DFT results

When La$_{3}$CoAl$_{3}$Si$_{2}$ (No. 189) is calculated with r2SCAN, the electronic DOS in a window of about ±0.2 eV centered on the Fermi energy is 0.371 states/eV per atom.

We ran revTPSS on SnGeSi (No. 156) (ε$_{biax}$ = -1% in the (0001) plane) and found that its electronic DOS in a window of about ±0.2 eV centered on the Fermi energy is 0.040 states/eV per atom.

When NbMo (No. 65) is calculated with vdW-DF3-opt2, the electronic DOS in a window of about ±0.2 eV centered on the Fermi energy is 0.614 states/eV per atom, the Fermi velocity averaged over the Fermi surface is 7.758 10⁵ m/s, the direction-averaged ω$_{p}$ is 8.250 eV and the directionally averaged resistivity–mean free path product is 6.345 10⁻¹⁶ Ω m².

We ran r2SCAN+rVV10 on Ti$_{3}$N$_{2}$ (No. 160) and found that its electronic DOS in a window of about ±0.2 eV centered on the Fermi energy is 0.631 states/eV per atom.

When MoAs$_{2}$ (No. 12) (ε$_{biax}$ = -1.6% in the (001) plane) is calculated with HSE06, the electronic DOS in a window of about ±0.2 eV centered on the Fermi energy is 0.137 states/eV per atom, the energy relative to the unstrained structure is 9.479 meV atom⁻¹ and the half-trace of the in-plane stress tensor (compression negative) is -5.960 GPa.

We ran HISS+SOC on TaWRu6 (P4/mmm) and found that its electronic DOS in a window of about ±0.2 eV centered on the Fermi energy is 0.765 states/eV per atom.

When Pd5Ge (R32) is calculated with r2SCAN+SOC, the electronic DOS in a window of about ±0.2 eV centered on the Fermi energy is 0.679 states/eV per atom.

We ran PBEsol on L12 MnNi$_{3}$ (No. 221) (+2% strain applied along the [110] axis) and found that its electronic DOS in a window of about ±0.2 eV centered on the Fermi energy is 1.131 states/eV per atom, its Fermi velocity averaged over the Fermi surface is 2.379 10⁵ m/s, its spin polarization P close to the Fermi level is 13.07 %, its maximum site-projected spin moment is 3.076 μ_B, its energy relative to the unstrained structure is 3.446 meV atom⁻¹ and its axial stress under uniaxial loading (tensile positive) is 5.016 GPa. Measurements on unstrained MnNi3 (Pm-3m) find an ordered moment of 3.5 μB (for Mn, neutron diffraction).

We ran OFR2 on Ta2CN (Cmc21) and found that its electronic DOS in a window of about ±0.2 eV centered on the Fermi energy is 0.527 states/eV per atom.

When Ge$_{2}$N$_{2}$O (No. 139) is calculated with PBEsol, the electronic DOS in a window of about ±0.2 eV centered on the Fermi energy is 0.128 states/eV per atom.

We ran r2SCAN+rVV10 on TiCoAl (No. 107) (-1.5% [001] uniaxial strain, lateral dimensions fixed) and found that its electronic DOS in a window of about ±0.2 eV centered on the Fermi energy is 0.912 states/eV per atom, its Fermi velocity averaged over the Fermi surface is 2.206 10⁵ m/s, its direction-averaged ω$_{p}$ is 3.384 eV, its basal-plane Drude plasma energy ħω_p is 3.287 eV, its ħω_p,c is 3.569 eV and its directionally averaged resistivity–mean free path product is 12.78 10⁻¹⁶ Ω m².

When Zn$_{2}$Ga (No. 164) is calculated with r2SCAN-L (remark: doubtful: the k-mesh, or the interpolation on it, may be too coarse), the electronic DOS in a window of about ±0.2 eV centered on the Fermi energy is 0.276 states/eV per atom.

When Ba$_{2}$AuSb (No. 38) is calculated with HSE06, the electronic DOS in a window of about ±0.2 eV centered on the Fermi energy is 0.070 states/eV per atom.

When ZrNi5 (Cmmm) is calculated with HISS, the electronic DOS in a window of about ±0.2 eV centered on the Fermi energy is 0.300 states/eV per atom.

We ran LDA on NiGe (No. 198) (at the lattice parameters of NiSi) and found that its electronic DOS in a window of about ±0.2 eV centered on the Fermi energy is 0.329 states/eV per atom.

When ZrNi2B2 (I4/mmm) is calculated with LDA, the electronic DOS in a window of about ±0.2 eV centered on the Fermi energy is 0.572 states/eV per atom.

When YRuAl (No. 189) is calculated with HSEsol, the electronic DOS in a window of about ±0.2 eV centered on the Fermi energy is 0.436 states/eV per atom, the G$_{Hill}$ is 39.77 GPa, the VRH-averaged elastic modulus E is 107.8 GPa, the elastic tensor component C$_{11}$ is 167.4 GPa, the elastic tensor component C$_{12}$ is 88.13 GPa and the elastic tensor component C$_{13}$ is 113.2 GPa.

We ran HSE06+D3(BJ) on AgBrCl (No. 11) and found that its electronic DOS in a window of about ±0.2 eV centered on the Fermi energy is 0.548 states/eV per atom, its G$_{Hill}$ is 8.39 GPa, its VRH-averaged elastic modulus E is 22.58 GPa and its Voigt-Reuss-Hill Poisson ratio ν$_{VRH}$ is 0.345.

We ran r2SCAN on TaMoNiPt (Pmmm) and found that its electronic DOS in a window of about ±0.2 eV centered on the Fermi energy is 0.709 states/eV per atom and its Fermi velocity averaged over the Fermi surface is 3.824 10⁵ m/s.

When ZrZn$_{2}$Si (No. 123) is calculated with AM05, the electronic DOS in a window of about ±0.2 eV centered on the Fermi energy is 0.268 states/eV per atom and the Fermi velocity averaged over the Fermi surface is 7.938 10⁵ m/s.

We ran r2SCAN on NiInCu$_{2}$ (No. 119) and found that its electronic DOS in a window of about ±0.2 eV centered on the Fermi energy is 0.438 states/eV per atom, its Fermi velocity averaged over the Fermi surface is 7.502 10⁵ m/s, its direction-averaged ω$_{p}$ is 7.339 eV, its basal-plane Drude plasma energy ħω_p is 6.994 eV, its ħω_p,c is 7.985 eV and its directionally averaged resistivity–mean free path product is 7.475 10⁻¹⁶ Ω m².

When SnGe3 (R3m) is calculated with r2SCAN, the electronic DOS in a window of about ±0.2 eV centered on the Fermi energy is 0.035 states/eV per atom.

When Ti2ZnN (P63/mmc) is calculated with SOGGA, the electronic DOS in a window of about ±0.2 eV centered on the Fermi energy is 0.535 states/eV per atom.

When MoRu$_{3}$Cu$_{2}$ (No. 123) is calculated with LAK, the electronic DOS in a window of about ±0.2 eV centered on the Fermi energy is 1.341 states/eV per atom.

When ZrNbV4 (F-43m) (+1% uniaxial strain along [111], other dimensions held) is calculated with PBEsol, the electronic DOS in a window of about ±0.2 eV centered on the Fermi energy is 1.748 states/eV per atom, the energy relative to the unstrained structure is 1.034 meV atom⁻¹ and the axial stress under uniaxial loading (tensile positive) is 1.845 GPa.

When W$_{3}$Nb (No. 223) is calculated with LDA (VWN) (remark: doubtful), the electronic DOS in a window of about ±0.2 eV centered on the Fermi energy is 0.691 states/eV per atom.

We ran PBEsol on Rh$_{2}$Al$_{2}$Sn (No. 164) (at the lattice parameters of Rh$_{2}$In$_{2}$Sn) and found that its electronic DOS in a window of about ±0.2 eV centered on the Fermi energy is 0.480 states/eV per atom.

We ran LDA on BaNi2Cd (R-3m) and found that its electronic DOS in a window of about ±0.2 eV centered on the Fermi energy is 0.620 states/eV per atom and its Fermi velocity averaged over the Fermi surface is 4.789 10⁵ m/s.

We ran LDA on WV4C5 (P-6m2) (on the lattice of WMo4C5) and found that its electronic DOS in a window of about ±0.2 eV centered on the Fermi energy is 1.042 states/eV per atom and its maximum site-projected spin moment is 0.000 μ_B.

When fct CoPt (-1% strain applied along the [001] axis) is calculated with PBEsol, the electronic DOS in a window of about ±0.2 eV centered on the Fermi energy is 1.114 states/eV per atom, the Fermi velocity averaged over the Fermi surface is 3.912 10⁵ m/s, the spin polarization P close to the Fermi level is -61.43 %, the maximum site-projected spin moment is 1.861 μ_B, the energy relative to the unstrained structure is 1.025 meV atom⁻¹ and the axial stress under uniaxial loading (tensile positive) is -2.374 GPa. In experiments on CoPt (P4/mmm), the ordered moment is 1.7 μB (for Co, on a powder).

We ran SCAN on Sr2Cr2OSe2F2 (I4/mmm) (at 12 GPa) and found that its electronic DOS in a window of about ±0.2 eV centered on the Fermi energy is 0.215 states/eV per atom, its spin polarization P close to the Fermi level is 72.51 % and its maximum site-projected spin moment is 3.625 μ_B.

We ran PBEsol on NbMoSi$_{4}$ (No. 12) (external pressure of 6 GPa) and found that its electronic DOS in a window of about ±0.2 eV centered on the Fermi energy is 0.272 states/eV per atom.